First-principles data

| Formula | Symmetry | Method | Result | experiment |
|---|---|---|---|---|
| RbLi2AgBr4 | I-42m | r²SCAN + spin-orbit coupling | band gap Eg including spin-orbit coupling (r2SCAN) 3.56 eV | - |
| Er4Ba3O9 | No. 155 | r²SCAN | VB1–VB2 splitting 0.05 eV | - |
| Ni7Y3Ge4 | No. 12 | r²SCAN | plasma energy 2.83 eV; rms band velocity at the Fermi level 2.79 ×10⁵ m/s; product of resistivity and mean free path 18.3 ×10⁻¹⁶ Ω m²; smallest principal plasma frequency 2.20 eV; highest plasma frequency ωp in any direction 3.53 eV; product of bulk resistivity and mean free path (ρ0λ) along the optimal axis 12.4 ×10⁻¹⁶ Ω m² | - |
| TcK2Cl6 | No. 225 | r²SCAN+rVV10 | formation energy from the elements -1.7 eV/atom | - |
| CuPd4Ta | No. 12 | r²SCAN | unscreened intraband plasma energy 4.15 eV; minimum principal-axis bare plasma energy ħω_p,min 3.93 eV; absorptance averaged over the solar spectrum in the opaque limit 43 %; luminous transmittance of a 10 nm thick film 17 %; hyperbolic bandwidth 0.00 eV; ⟨ε2^inter⟩ (800–2500 nm) 31 | - |
| Ta3Cr3C | Fd-3m | r²SCAN | plasma energy 1.09 eV; rms band velocity at the Fermi level 2.37 ×10⁵ m/s; product of resistivity and mean free path 107 ×10⁻¹⁶ Ω m² | - |
| ZnY6Se4 | No. 63 | r²SCAN+rVV10 | per-atom electron population of the occupied Y(4d) states 2.2; yttrium 4d band centre (filled states only, Fermi level at zero) -2.73 eV; per-atom electron population of the occupied Zn(3d) states 9.9; zinc 3d band centre (filled states only, Fermi level at zero) -7.03 eV; per-atom electron population of the occupied Se(4p) states 4.6; selenium 4p band centre (filled states only, Fermi level at zero) -5.09 eV | - |
| In3Pd2Zr3 | No. 189 | r²SCAN | computed electronic band gap 0.0 eV | - |
| Ba8ZnIn2 | C2/m | r²SCAN | formation energy from the elements -0.3 eV/atom | - |
| Au3La5 | No. 12 | r²SCAN | μ0M 0.025 T; spin polarization P at the Fermi energy 0.0 % | - |
| Cs2AsBr5 | I4mm | r²SCAN+rVV10 | me* 0.81 m₀ | - |
| RuScLaO6 | No. 149 | r²SCAN | compression modulus 135 GPa | - |
| HfZr3Sn2N2 | P3m1 | r²SCAN | PDOS(EF) of hafnium 5d orbitals per eV per atom of Hf 0.59; PDOS(EF) of zirconium 4d orbitals per eV per atom of Zr 0.64; PDOS(EF) of tin 5s orbitals per eV per atom of Sn 0.037; PDOS(EF) of tin 5p orbitals per eV per atom of Sn 0.20; PDOS(EF) of nitrogen 2p orbitals per eV per atom of N 0.096 | - |
| IrCdNa2F8 | No. 65 | r²SCAN | formation energy from the elements -2.3 eV/atom | - |
| ZrTi6Bi6 | P6/mmm | r²SCAN | per-atom electron population of the occupied Zr(4d) states 3.2; zirconium 4d band centre (filled states only, Fermi level at zero) -2.07 eV; per-atom electron population of the occupied Ti(3d) states 3.1; titanium 3d band centre (filled states only, Fermi level at zero) -1.71 eV; per-atom electron population of the occupied Bi(6s) states 1.7; bismuth 6s band centre (filled states only, Fermi level at zero) -11.85 eV | - |
| ZrCaO3 | No. 161 | r²SCAN | elastic shear modulus 78.0 GPa; E-modulus 200 GPa; Poisson's ratio ν 0.29; density 4.49 g/cm³; bulk modulus (K) 152 GPa; A^U 0.12 | ZrCaO3 (Pnma): Young's modulus = 180 GPa (ceramic), bulk modulus = 154 GPa (high-pressure diffraction); ZrCaO3 (perovskite type, Pnma): density = 4.621 g/cm³ (X-ray cell volume) |